Calculated properties

Within DFT (PBEsol), AlGeP (space group P3m1) is found to have an atomic volume of 21 Å^3/atom.
InGa3Sb4 (space group Cm) was studied in HISS, where its atomic volume equals 30 Å^3/atom.
YPt<sub>3</sub>P (space group I4mm) was studied in r2SCAN meta-GGA, where its atomic volume equals 17 Å^3/atom.
Mg3CdCu2 (space group P4/mmm) was studied in SOGGA11, where its atomic volume equals 19 Å^3/atom.
InK₂RbCl₄ (space group P2/m) ((001) plane strained biaxially by -0.75%) was studied in PET-OMat-S (machine-learned potential), where its atomic volume equals 34 Å^3/atom.
In the lab, RhZr (Pm-3m) shows a volume of 17.89 Å³/atom (diffraction). RhZr (space group Pm-3m) was studied in SOGGA11, where its atomic volume equals 18 Å^3/atom.
Within PET-OMat-S (machine-learned potential), FeIr<sub>5</sub> (space group Cmmm) is found to have an atomic volume of 14 Å^3/atom.
Within DFT-LDA, SnSTe (space group C2/m) ((100) plane strained biaxially by +1.6%) is found to have an atomic volume of 27 Å^3/atom.
Within r2SCAN+D3(BJ), ordered Ge<sub>0.5</sub>Si<sub>0.5</sub>C (space group P-6m2) ([1-100] axis strained uniaxially by +1%) is found to have an atomic volume of 15 Å^3/atom.
Within PBEsol+D3(BJ), HgBe<sub>3</sub>S<sub>3</sub>Se (space group R3m) is found to have an atomic volume of 17 Å^3/atom.
Ba2Pt3 (space group P-3m1) was studied in r2SCAN meta-GGA, where its atomic volume equals 35 Å^3/atom.
Within MACE-MPA-0 (machine-learned potential), BaSrCrTaO6 (space group F-43m) (at 8 GPa) (remark: not the ground state) is found to have an atomic volume of 13 Å^3/atom.
In the lab, Ba2SnO4 (I4/mmm) shows a volume of 16.17 Å³/atom (diffraction). Ba<sub>2</sub>SnO<sub>4</sub> (space group Fddd) was studied in r2SCAN+rVV10, where its atomic volume equals 20 Å^3/atom.
Mo2PtAu (space group Cmmm) was studied in r2SCAN meta-GGA, where its atomic volume equals 16 Å^3/atom.
Within DFT (PBEsol), YSc<sub>2</sub>AlN<sub>4</sub> (space group Cmmm) is found to have an atomic volume of 11 Å^3/atom.
Within mBEEF, BaCaLa<sub>2</sub>Rh (space group P4/mmm) is found to have an atomic volume of 39 Å^3/atom.
Within HSE12s+SOC, SrYAl4 (space group F-43m) is found to have an atomic volume of 22 Å^3/atom.
Hf<sub>3</sub>Ru<sub>2</sub>Co (space group P4/mmm) was studied in PET-OMat-S (machine-learned potential), where its atomic volume equals 17 Å^3/atom.
When CdTe (F-43m) is measured, the volume is 34.01 Å³/atom (diffraction). Within DFT-LDA, zinc-blende CdTe (space group F-43m) is found to have an atomic volume of 34 Å^3/atom.
Within rMS-RPBEl, Ti3Mo2 (space group R-3m) is found to have an atomic volume of 16 Å^3/atom.
PdPtSb (space group F-43m) was studied in rSCAN, where its atomic volume equals 20 Å^3/atom.
Within HSE06+D3(BJ), BiSb<sub>3</sub>S<sub>2</sub>Te<sub>4</sub> (space group R3m) is found to have an atomic volume of 28 Å^3/atom.
Measurements on AuBe (P213) find a volume of 12.71 Å³/atom (diffraction). Within r2SCAN meta-GGA, B20 AuBe is found to have an atomic volume of 13 Å^3/atom.
VAg<sub>3</sub>Cu<sub>2</sub> (space group P4/mmm) was studied in DFT (PBEsol) (remark: not the ground state; doubtful), where its atomic volume equals 14 Å^3/atom.
In the lab, AgInTe2 (I-42d) shows a volume of 33.02 Å³/atom (diffraction). Within revTPSS, AgInTe2 (space group I-42d) is found to have an atomic volume of 34 Å^3/atom.
ordered In<sub>0.4</sub>Ga<sub>0.4</sub>Al<sub>0.2</sub>Sb (space group R3m) was studied in HSE06 hybrid DFT, where its atomic volume equals 31 Å^3/atom.
As measured, unstrained PdSi (Pnma) has a volume of 14.51 Å³/atom (diffraction). MnP-type PdSi (space group Pnma) (-3% biaxial strain in the (001) plane) was studied in TM, where its atomic volume equals 14 Å^3/atom.
Within DFT (PBEsol), Sc<sub>3</sub>SeTe<sub>2</sub> (space group Immm) is found to have an atomic volume of 23 Å^3/atom.
Within r2SCAN meta-GGA, ordered Mg<sub>0.2</sub>Zn<sub>0.8</sub>Te (space group I-4m2) is found to have an atomic volume of 30 Å^3/atom.
In the lab, ZnSiO3 (C2/c) shows a volume of 11.05 Å³/atom (diffraction). ZnSiO<sub>3</sub> (space group P-1) was studied in HSE06 hybrid DFT, where its atomic volume equals 13 Å^3/atom.
BaMgW<sub>2</sub>O<sub>8</sub> (space group I-4m2) was studied in HSE06 hybrid DFT, where its atomic volume equals 16 Å^3/atom.
Within r2SCAN meta-GGA, ordered Sn<sub>0.5</sub>Ge<sub>2</sub>Si<sub>0.5</sub>N<sub>4</sub> (space group R3m) is found to have an atomic volume of 10 Å^3/atom.